First-principles data

Task: estimate the DFT-LDA result for the (010) surface of Ga (Cmce) (3.8 Å film) (remark: doubtful).
Answer: density of states within about 0.2 eV of the Fermi level 0.376 states/eV per atom

Task: estimate the GGA-PBEsol result for FeB-type TiSi.
Answer: volume 14.5 Å³ per atom

Q: What does GGA-PBEsol give for tetragonal Si<sub>2</sub>CGe (P-4m2, No. 115) (with -1% equibiaxial strain parallel to (001) in the ordered crystal's frame)?
A: The density of states within about 0.4 eV of the Fermi level is 0.204 states/eV per atom.

Task: estimate the GGA-PBEsol result for tetragonal FeCo<sub>2</sub>Pt<sub>3</sub> (P4/mmm, No. 123).
Answer: lattice constant a 2.663 Å, lattice constant c 11.06 Å, density 16.06 g/cm³, mean distance to the nearest neighbour 2.631 Å and shortest distance between two atoms 2.624 Å

Task: estimate the PBE+D3 result for orthorhombic GaB<sub>2</sub>As<sub>3</sub>(100) (Imm2, No. 44) (5.4 Å thick).
Answer: electron affinity 5.28 eV

Q: What does rev-vdW-DF2 give for CdSiSeTe2 (R3m)?
A: The volume is 26.2 Å³ per atom.

Task: estimate the SevenNet-l3i5 (machine-learned potential) result for a neutral H interstitial in Pb2TiNbO6 (P4/mmm) (30-atom cell, from the pure elements).
Answer: formation energy 1.19 eV

Q: What does GGA-PBE give for cubic Ge(110) (Ia-3, No. 206) (4.9 Å thick hydrogen-passivated film)?
A: The ionization potential is 4.80 eV.

Task: estimate the PBE+D3(BJ) result for the (110) surface of stishovite (SiO2) (P42/mnm) (14.8 Å film).
Answer: ionization potential 7.86 eV
Experiment gives SiO2 (amorphous) an ionisation energy of 9.4 eV.

Task: estimate the GGA-PBEsol result for trigonal In<sub>4</sub>PAsSb<sub>2</sub> (P3m1, No. 156) (with -0.75% equibiaxial strain parallel to (0001) in the ordered crystal's frame).
Answer: lattice constant a 4.369 Å and lattice constant c 14.60 Å

Task: estimate the HSE result for SbAs3Ta4O16 (P2) (remark: doubtful: it includes the strain energy of another functional's geometry).
Answer: energy of mixing from AsTaO4 and SbTaO4 in the Pnna structure -0.958 meV/atom

Task: estimate the GGA-PBEsol result for the (11-20) surface of PbGe3 (P3m1) (4.2 Å film).
Answer: ionization potential 4.69 eV

Task: estimate the GGA-PBE result for rhombohedral LaLuAl<sub>2</sub>O<sub>6</sub> (R3, No. 146).
Answer: mean electronic relative permittivity 4.249, long-wavelength refractive index (mean over directions) 2.061 and birefringence (extraordinary less ordinary index) -0.046

Q: What does GFN1-xTB (tight binding) give for In substituting for W in WMoS4 (P-6m2) (1 in 4) (remark: doubtful: it relaxed to a cell whose proportions differ from the given one's by over 8%)?
A: The calculated widest gap near the Fermi level is 0.357 eV and the calculated gap between filled and empty levels is 0.000 eV.
Measurements on undoped WMoS4 (alloy, P63/mmc) find a band gap of 1.4 eV (photoluminescence at ambient conditions).

Task: estimate the r²SCAN result for a neutral Se vacancy in zinc-blende CdSe (F-43m) (32-atom cell, Se-rich).
Answer: formation energy 3.24 eV

Task: estimate the DFT-LDA result for tetragonal YSc<sub>2</sub>InN<sub>4</sub> (I4/mmm, No. 139).
Answer: mean electron effective mass 0.30 electron masses

Q: What does GGA-PBEsol give for tetragonal Sc<sub>2</sub>Ga<sub>2</sub>YN<sub>5</sub> (I-4m2, No. 119)?
A: The formation energy is -1.15 eV per atom.

Q: What does GGA-PBE give for the (100) surface of TiNbSi2 (Immm) (5.4 Å film)?
A: The surface energy is 1.93 J/m².

Q: What does PET-MAD-S 1.6 (machine-learned potential) give for Ge incorporated on the Ga sublattice (Ge<sub>Ga</sub>) (site 2 of 4) in monoclinic Ga<sub>4</sub>Al<sub>2</sub>As<sub>5</sub>N (Pm, No. 6) (1 of 8 replaced)?
A: The substitution energy is 0.88 eV.

Q: What does PET-MAD-S 1.6 (machine-learned potential) give for Pb3Sn2S4Se (R3m) (remark: without LO-TO splitting)?
A: The highest zone-center phonon frequency is 245 cm⁻¹.

Task: estimate the TPSS result for a neutral Zn monovacancy (V<sub>Zn</sub>) in tetragonal Cu<sub>2</sub>ZnPbS<sub>4</sub> (I-4, No. 82) (32-site supercell).
Answer: density of states within about 0.4 eV of the Fermi level 0.385 states/eV per atom

Q: What does r²SCAN give for a 2D slab of Ga<sub>3</sub>TeSe<sub>2</sub>?
A: The mean distance to the nearest neighbour is 2.471 Å, the height between the outermost atoms is 5.080 Å, the lattice constant a is 3.888 Å, the lattice constant b is 22.77 Å, the mean distance from Te to its 3 nearest neighbours is 2.661 Å and the mean distance from Se to its 3 nearest neighbours is 2.481 Å.

Q: What does GGA-PBEsol give for triclinic Y<sub>2</sub>AlGa<sub>3</sub>N<sub>6</sub> (P1, No. 1)?
A: The density is 5.339 g/cm³, the mean distance to the nearest neighbour is 1.971 Å, the lattice constant a is 5.193 Å, the lattice constant b is 5.841 Å, the lattice constant c is 5.880 Å and the mean distance from Al to its 4 nearest neighbours is 1.894 Å.

Task: estimate the GGA-PBEsol result for Ge incorporated on the Al sublattice (Ge<sub>Al</sub>) in tetragonal RuAl (P4/mmm, No. 123) (doped at 1 in 16, biaxially strained by -2.4% in the (001) plane).
Answer: lattice constant a 2.905 Å, lattice constant c 3.048 Å, mean distance from the doped site to its 8 nearest neighbours 2.532 Å and change in volume per atom -0.050 %